Calculated properties

We ran PBEsol+U on SmRu₂Si₂ [I4/mmm] and found that its electronic DOS in a window of about ±0.2 eV centered on the Fermi energy is 0.824 states/eV per atom, its spin polarization near the Fermi level is 37.34 % and its largest local spin magnetic moment μ_spin is 5.145 Bohr magnetons. When Rh₄PtGa₅(110) surface [P4/mmm] (8.3 Å slab) is calculated with GAM, the electronic DOS in a window of about ±0.2 eV centered on the Fermi energy is 0.459 states/eV per atom. When Y₃PSb₂(100) surface [I4/mmm] (8.4 Å slab) is calculated with HLE17, the electronic DOS in a window of about ±0.2 eV centered on the Fermi energy is 0.168 states/eV per atom. We ran LDA on Ti₃VC₃(001) surface [Cmcm] (4.3 Å slab) and found that its electronic DOS in a window of about ±0.2 eV centered on the Fermi energy is 0.416 states/eV per atom. When Ni₃Al(001) surface [Pmmn] (12.8 Å slab) is calculated with r²SCAN, the electronic DOS in a window of about ±0.2 eV centered on the Fermi energy is 1.172 states/eV per atom. We ran LDA on the (100) surface of BaZn2AlGe [I4mm] (11.1 Å film) and found that its electronic DOS in a window of about ±0.2 eV centered on the Fermi energy is 0.318 states/eV per atom. We ran BEEF-vdW on FeAl₆Si₂(101̄0) surface [P6̄2m] (5.8 Å slab) and found that its electronic DOS in a window of about ±0.2 eV centered on the Fermi energy is 0.461 states/eV per atom, its spin polarization near the Fermi level is -19.68 % and its largest local spin magnetic moment μ_spin is 0.772 Bohr magnetons. Experiment gives UPd2Ge2 (I4/mmm) an ordered moment of 2 μB (ThCr2Si2 type, for U). We ran HSEsol on UPd₂Ge₂ [I4/mmm] (remark: not the ground state) and found that its electronic DOS in a window of about ±0.2 eV centered on the Fermi energy is 0.617 states/eV per atom, its spin polarization near the Fermi level is 13.33 % and its largest local spin magnetic moment μ_spin is 2.517 Bohr magnetons. We ran r2SCAN+SOC on La₃Pt₂In₃(101̄0) surface [P6̄2m] (20.2 Å slab) (remark: doubtful) and found that its electronic DOS in a window of about ±0.2 eV centered on the Fermi energy is 0.640 states/eV per atom. When Lu₂BiO₂(101) surface [I4/mmm] (3.6 Å slab) is calculated with PBEsol, the electronic DOS in a window of about ±0.2 eV centered on the Fermi energy is 0.322 states/eV per atom. When the (100) surface of MgPt2In [I4/mmm] (8.3 Å film) is calculated with HISS (remark: doubtful), the electronic DOS in a window of about ±0.2 eV centered on the Fermi energy is 0.304 states/eV per atom. When the (101) surface of CaCu8As4 [I4/m] (7.1 Å film) is calculated with HSE06, the electronic DOS in a window of about ±0.2 eV centered on the Fermi energy is 0.296 states/eV per atom. We ran PBEsol on a (11-20) film of CaAuAs (about 11 Å thick (on the ordered crystal's own axes), with Sb for the outermost As) and found that its electronic DOS in a window of about ±0.2 eV centered on the Fermi energy is 0.291 states/eV per atom. As measured, UIrAl (P-62m) has an ordered moment of 0.93 μB (for U, give or take 0.1, at a low temperature, by neutron diffraction, on a single crystal). When UIrAl [P6̄2m] is calculated with PBEsol, the electronic DOS in a window of about ±0.2 eV centered on the Fermi energy is 1.645 states/eV per atom, the spin polarization near the Fermi level is 51.47 % and the largest local spin magnetic moment μ_spin is 1.444 Bohr magnetons. We ran LDA on the (001) surface of FePd3Cu [Cmcm] (7.7 Å film) and found that its electronic DOS in a window of about ±0.2 eV centered on the Fermi energy is 0.847 states/eV per atom, its spin polarization near the Fermi level is -61.94 % and its largest local spin magnetic moment μ_spin is 3.181 Bohr magnetons. When a (100) film of PdCu3 (about 7 Å thick, with Li for the outermost Cu) is calculated with SG4, the electronic DOS in a window of about ±0.2 eV centered on the Fermi energy is 0.403 states/eV per atom. We ran PBEsol on the (100) surface of CaZn2Al2 [I4/mmm] (6.1 Å film) and found that its electronic DOS in a window of about ±0.2 eV centered on the Fermi energy is 0.591 states/eV per atom. We ran BEEF-vdW on Ta₅Cr [Cmmm] and found that its electronic DOS in a window of about ±0.2 eV centered on the Fermi energy is 1.193 states/eV per atom. We ran WC on the (101) surface of PdNiCu4 [P4/mmm] (10.2 Å film) and found that its electronic DOS in a window of about ±0.2 eV centered on the Fermi energy is 0.600 states/eV per atom. When Sc₂NiGa(110) surface [P4/mmm] (4.5 Å slab) is calculated with PBEsol, the electronic DOS in a window of about ±0.2 eV centered on the Fermi energy is 1.363 states/eV per atom. When Sr₃In₄Al₂ [C2/m] is calculated with BEEF-vdW, the electronic DOS in a window of about ±0.2 eV centered on the Fermi energy is 0.426 states/eV per atom. When η-Ti₃N₂(112̄0) surface (6.0 Å slab) is calculated with LDA, the electronic DOS in a window of about ±0.2 eV centered on the Fermi energy is 0.789 states/eV per atom. We ran r²SCAN on NbCu₂(110) surface [I4/mmm] (9.6 Å slab) and found that its electronic DOS in a window of about ±0.2 eV centered on the Fermi energy is 0.716 states/eV per atom. When the (001) surface of AgCu4 [C2/m] (4.1 Å film) is calculated with r²SCAN, the electronic DOS in a window of about ±0.2 eV centered on the Fermi energy is 0.287 states/eV per atom.